DFT results

ordered Hf0.25Zr0.75O2 (space group No. 166) by DFT (PBEsol) => volume 10.8 Å³ per atom
Ir2 O5 Pb2 (space group No. 123) by DFT (PBEsol) => volume 13.7 Å³ per atom
EuPb3 (space group P4/mmm) by SevenNet-l3i5 (machine-learned potential) => volume 31.1 Å³ per atom; vs measured: EuPb3 (Pm-3m): volume 29.74 Å³/atom (diffraction)
Bi1 O4 Se2 Y3 (space group No. 38), (010) plane strained biaxially by +1% by DFT (r2SCAN) => volume 18.1 Å³ per atom
Co9 La1 Si4 (space group No. 140) by DFT (PBE) => volume 12.4 Å³ per atom
CsPbI3 (space group P4/mbm) by DFT (PBEsol) => volume 47.1 Å³ per atom; vs measured: CsPbI3 (Pnma): volume 47.46 Å³/atom (295 K, diffraction)
Sb1 Se5 Ta1 (space group No. 107) by DFT (PBE) => volume 47.0 Å³ per atom
Co2 Si2 Zr1 (space group No. 139) by MACE-MPA-0 (machine-learned potential) => volume 13.6 Å³ per atom
NaGaSe2 (space group I4/mcm) by DFT-LDA => volume 21.4 Å³ per atom
Ge5Sn3 (space group Amm2), at 5 GPa by SCAN => volume 25.2 Å³ per atom
B3 Ga1 P4 (space group No. 215) by WC => volume 13.7 Å³ per atom
SnZnSi2O6 (space group C2/c), +2.25% biaxial strain in the (100) plane by DFT (r2SCAN) => volume 13.7 Å³ per atom
Al1 Cu1 Pt2 (space group No. 119) by PET-MAD-S 1.6 (machine-learned potential) => volume 14.1 Å³ per atom
Ga1 N8 Sc5 Y2 (space group No. 123) by DFT (PBEsol) => volume 11.8 Å³ per atom
Cu6 Fe1 Ge1 S8 (space group No. 216) by PET-OMat-S (machine-learned potential) => volume 18.0 Å³ per atom
tetragonal WSi2 (space group I4/mmm), -1% biaxial strain in the (001) plane by PET-OMat-S (machine-learned potential) => volume 13.5 Å³ per atom; vs measured: unstrained WSi2 (I4/mmm): volume 13.48 Å³/atom (diffraction)
Ce1 Si1 (space group No. 62) by DFT (PBE) => volume 23.3 Å³ per atom; vs measured: volume 24.42 Å³/atom (diffraction)
NaCl-type ScSb by SevenNet-l3i5 (machine-learned potential) => volume 25.6 Å³ per atom; vs measured: volume 24.87 Å³/atom (diffraction)
F6 Ta1 Zr1 (space group No. 225) by DFT (PBEsol) => volume 17.6 Å³ per atom
PbSiBiSb (space group R3m) by rev-vdW-DF2 => volume 31.4 Å³ per atom
Na1 Nb1 Se2 (space group No. 194) by DFT (PBE) => volume 20.8 Å³ per atom; vs measured: volume 20.10 Å³/atom (diffraction)
Hf2 K1 La1 O6 (space group No. 225), external pressure of 8 GPa by DFT (PBEsol) => volume 13.1 Å³ per atom
NaLaTi2O6 (space group P4/mmm), +2.4% uniaxial strain along [010] by SevenNet-0 (machine-learned potential) => volume 12.2 Å³ per atom
epsilon-TaN (space group No. 189), (0001) plane strained biaxially by -3% by DFT (PBEsol) => volume 10.8 Å³ per atom; vs measured: unstrained TaN (P-62m): volume 11.34 Å³/atom (diffraction)